Calculations on NiCo8Mo2Ta (Pmm2) with DFT (PBE) yield a density of 10.62 g/cm³, a mean distance to the nearest neighbour of 2.522 Å, a lattice constant a of 3.581 Å, a lattice constant b of 3.623 Å, a lattice constant c of 10.88 Å and a mean distance from the Mo site to its 12 nearest neighbours of 2.539 Å. With DFT (PBEsol), we obtain for SnIn2Ag9 (P-3m1) a volume of 17.9 Å³/atom. With PBE+U, we obtain for Li4Mn3NiO8 (C2/m) an energy of formation of -2.04 eV/atom. Calculations on SiGe (Cm) with DFT (PBEsol) yield an energy of formation of 0.02 eV/atom. Calculations on Cd2ZnF2Br4 (P4/mmm) with DFT-LDA yield an energy of formation of -1.37 eV/atom. With DFT (PBEsol), we obtain for PdIn (Pm-3m) (-0.5% uniaxial strain along [001]) a density of states within about 0.2 eV of the Fermi level of 0.352 states/eV per atom, a mean Fermi velocity of 10.33 10⁵ m/s, an energy relative to the unstrained cell of 0.084 meV/atom and a uniaxial stress, positive in tension of -0.265 GPa. Calculations on LiRb2Te3 (Cmcm) with PET-OMat-S (machine-learned potential) yield a volume of 44.5 Å³/atom. Calculations on KNaCr2Se4 (C2/m) (spins alternating (010) planes) with vdW-DF-cx yield a net moment of 0.00 μB/atom. Calculations on ordered Sn0.875Si0.125 (P-43m) with DFT-LDA yield a shear modulus (Hill average) of 30.60 GPa, a Young's modulus (Hill average) of 76.18 GPa, an elastic constant C11 of 79.28 GPa, an elastic constant C12 of 35.01 GPa and an elastic constant C44 of 38.01 GPa. With HSE06@PBE, we obtain for GaIn3Te2Se2 (P3m1) (under biaxial strain of -1% in the (0001) plane) a calculated smallest direct gap of 0.999 eV. With PBE+U, we obtain for IrMnSr3O6 (R-3c) a largest spin moment on one atom of 4.510 μB. With DFT (PBEsol), we obtain for NiAs-type AlAs (at p = 4 GPa) (remark: doubtful) a mean Fermi velocity of 6.661 10⁵ m/s. Calculations on rhombohedral Bi (R-3m) with DFT (PBE) (remark: doubtful) yield an energy relative to the Pm-3m structure of -56.90 meV/atom. With TPSS, we obtain for Al2NP (R3m) a volume of 15.1 Å³/atom. With DFT (PBEsol), we obtain for rocksalt NaCl (-3% axial strain in the [111] direction) a lattice constant a of 5.575 Å, a density of 2.243 g/cm³, a mean distance to the nearest neighbour of 2.788 Å, a shortest distance from Cl to its first shell of neighbours of 2.788 Å, a longest distance from Cl to its first shell of neighbours of 2.788 Å and a mean transverse strain of 0.953 %. Experimentally, unstrained NaCl (Fm-3m) has a = 5.64 Å (298 K). Experimentally, unstrained NaCl (halite, Fm-3m) has a density of 2.17 g/cm³ (from specific gravity). Calculations on 6H-SiC (P63mc before relaxation) with revPBE yield a volume of 10.7 Å³/atom. Experiment gives SiC (P63mc) a volume of 10.36 Å³/atom (6-layer polytype, diffraction). Calculations on Ba4MgZnAs4 (I222) (-2.25% biaxial strain in the (001) plane) with PET-OMat-S (machine-learned potential) yield a volume of 31.1 Å³/atom. With DFT (PBE), we obtain for a 2D form of ordered Sn0.25Ge0.75Se (ε_biax = -0.8% in plane) (remark: doubtful) an electron affinity of 3.35 eV. With SevenNet-l3i5 (machine-learned potential), we obtain for GaInCu2O4 (P-3m1) a volume of 12.7 Å³/atom. With DFT (PBE), we obtain for Co2Pd (P-3m1) (+1.5% uniaxial strain along [0001]) a volume of 12.7 Å³/atom. With HSE06 hybrid DFT, we obtain for MgPbSeTe (R3m) a calculated smallest direct gap of 1.486 eV. Calculations on ordered In0.5Ga0.5N (P3m1) (under biaxial strain of -1.2% in the (0001) plane) with DFT (PBEsol) yield a lattice constant a of 3.314 Å, a lattice constant c of 11.08 Å, a density of 6.698 g/cm³, a mean distance to the nearest neighbour of 2.002 Å, a shortest distance from Ga to its first shell of neighbours of 1.919 Å and a longest distance from Ga to its first shell of neighbours of 2.006 Å. With MS2, we obtain for In2AlAs3 (I-4m2) a volume of 26.3 Å³/atom. With DFT (PBEsol), we obtain for VTiO4 (Cmmm) (under biaxial strain of -0.8% in the (100) plane) a density of states within about 0.2 eV of the Fermi level of 0.448 states/eV per atom, a spin polarisation near the Fermi level of 96.09 %, a largest spin moment on one atom of 0.727 μB, an energy relative to the unstrained cell of 2.536 meV/atom and a mean in-plane stress, positive in tension of -5.030 GPa.